DFT results

When molybdenum mononitride (No. 186) (spin polarization neglected) is calculated with r²SCAN, the formation enthalpy is -0.38 eV per atom. As measured, MoN (phase not stated) has a formation enthalpy of -17 kcal/mol. When C3H4N2I (P-1) is calculated with r²SCAN+D4, the formation enthalpy is -0.02 eV per atom. When lanthanum copper fluoride (LaCu4F12) (No. 71) is calculated with r²SCAN, the formation enthalpy is -2.37 eV per atom. We ran r²SCAN on cobalt iron indium selenide (Co2FeInSe4) (No. 24) and found that its formation enthalpy is -0.35 eV per atom. When ordered Hf0.5Ti0.5O2 (No. 12) is calculated with r²SCAN, the formation enthalpy is -3.51 eV per atom. In the lab, HfTiO4 (orthorhombic alpha-PbO2 type, disordered, Pbcn) shows a formation enthalpy of -2034 kJ/mol, or -3.513 eV/atom (powder, 298 K, oxide-melt solution calorimetry with tabulated oxide enthalpies). We ran r²SCAN on sodium europium scandium oxide (Na2EuScO4) (No. 166) and found that its formation enthalpy is -2.78 eV per atom. When rubidium niobium vanadium oxide (Rb5Nb4VO15) (No. 75) is calculated with r²SCAN+rVV10, the formation enthalpy is -2.69 eV per atom. We ran r²SCAN on Cr2AsO6 (No. 136) and found that its formation enthalpy is -1.93 eV per atom. When cesium silver fluoride (Cs2AgF) (No. 166) is calculated with r²SCAN, the formation enthalpy is -1.29 eV per atom. We ran r²SCAN on Mn6CoAl3 (R-3m) and found that its formation enthalpy is -0.19 eV per atom. When BaLaFe7 (R-3m) is calculated with PBE, the formation enthalpy is 0.30 eV per atom. When CaGa2As2 (R-3m) is calculated with r²SCAN, the formation enthalpy is -0.78 eV per atom.